DFT results

Pb₂NbSnO₆ (P4/mmm); DFT (PBE); volume: 14 Å³ per atom
Sn₂CGe (P6₃mc), +1% (0001) biaxial strain; MACE-MPA-0 (machine-learned potential); volume: 22 Å³ per atom
In₂GaAlSe₆ (P-6m2); revPBE+D3(BJ); lowest optical phonon at the zone centre (negative if imaginary): -112.1 cm⁻¹
fluorite CaF₂; GW (G0W0@PBE); computed band gap: 10.3 eV; vs expt.: band gap 12.0 eV